- BeCd₄Te₅ (Imm2, #44): mBEEF directionally averaged hole effective mass (harmonic mean) 0.268 m0
- KP2BiS6 (P21), neutral Bi vacancy, 40-atom cell: HSE06 hybrid DFT calculated largest energy gap near the Fermi level 1.825 eV, calculated electronic gap between occupied and empty levels 1.111 eV, total spin magnetic moment of the cell 1 μ_B, maximum spin magnetic moment on a single atom 0.277 μ_B; vs lab value: undoped KP2BiS6 (P21): band gap 2.3 eV (powder, 295 K, UV-vis diffuse reflectance)
- Ba₄O₃ (P4̄3m, #215): AM05 atomic volume 30.7 Å^3/atom
- Au₂In (I4/mcm, #140): r2SCAN+D3(BJ)-ATM DOS within ~0.2 eV of E_F 0.263 states/eV per atom
- americium(III) chloride (P6₃/m, #176): PBEsol+SOC maximum spin magnetic moment on a single atom 5.641 μ_B, maximum on-site orbital magnetic moment (absolute value) 1.768 μ_B
- YZn₂Al₂ (I4/mmm, #139): DFT-LDA (remark: doubtful: it includes the strain energy of another functional's geometry) formation energy from the elements -0.45 eV atom⁻¹
- Au₄CuGa (Cmmm, #65): r2SCAN meta-GGA atomic volume 16.1 Å^3/atom
- Ta₂Ru (P4/mmm, #123), (110) surface plane, film thickness 6.7 Å: BEEF-vdW (remark: doubtful) DOS within ~0.2 eV of E_F 1.083 states/eV per atom